Ti2SnS2Se4 in P3m1; rev-vdW-DF2; volume: 22.3 Å3/atom
WC-type molybdenum phosphide, -2% (11-20) biaxial strain; r2SCAN+D3(BJ); volume: 13.9 Å3/atom [lab value: unstrained MoP (P-6m2): volume = 14.35 Å³/atom (diffraction)]